## orthorhombic Pd3Au2Al (space group Cmmm)
r²SCAN results
average volume per atom: 16 Å^3/atom

## hexagonal Mg6CuGa2 (space group P-62m)
HSE06 results
average volume per atom: 19 Å^3/atom

## rhombohedral NaHgN3O6 (space group R3)
MACE-MPA-0 (machine-learned potential) results
average volume per atom: 16 Å^3/atom

## Cu3Al5 (space group C2/m)
SevenNet-0 (machine-learned potential) results
average volume per atom: 14 Å^3/atom

## tetragonal In4PAs2Sb (space group I-4)
r²SCAN results
average volume per atom: 29 Å^3/atom

## rhombohedral WNbV2C3 (space group R3m)
HSE06 results
average volume per atom: 11 Å^3/atom

## tetragonal Ti5WCo4 (space group P4/mmm)
HISS results
average volume per atom: 13 Å^3/atom

## monoclinic gold(III) chloride (space group P2_1/c), pressure: 8 GPa
r²SCAN+D3(BJ) results
average volume per atom: 20 Å^3/atom
expt.: AuCl3 (P21/c) at ambient pressure: volume 26.81 Å³/atom (diffraction)

## rhombohedral KAgC2N2 (space group R-3m), under uniaxial strain of -3% in the [1-100] direction
PET-OMAD-S (machine-learned potential) results
average volume per atom: 23 Å^3/atom
expt.: unstrained KAgC2N2 (P-31c): volume 23.02 Å³/atom (diffraction)

## La4Sc2O (space group I4/mmm)
PBEsol results
average volume per atom: 29 Å^3/atom

## orthorhombic Hf4NbMoN6 (space group Amm2)
HSE06 results
average volume per atom: 11 Å^3/atom

## monoclinic Ba2SOCl2 (space group C2)
r²SCAN+D3(BJ) results
average volume per atom: 28 Å^3/atom